DFT results

Q: What does r²SCAN give for gold(III) phosphate (AuPO₄) (I-4)?
A: The C44 is 34.79 GPa, the νH is 0.209, the speed of sound (longitudinal, polycrystalline) is 4.520 km s⁻¹, the polycrystalline transverse sound velocity is 2.742 km s⁻¹ and the Debye temperature from elastic constants is 389.2 K.

Task: estimate the HSE result for Sc substituting for Ca (11-fold site) in Ca3SiO (Imma) (16.7% Sc).
Answer: calculated widest gap in the density of states around EF 0.257 eV and calculated gap between the highest occupied and lowest unoccupied levels 0.000 eV
Experimentally, undoped Ca3SiO (Imma) has a band gap of 0.87 eV (powder, diffuse reflectance).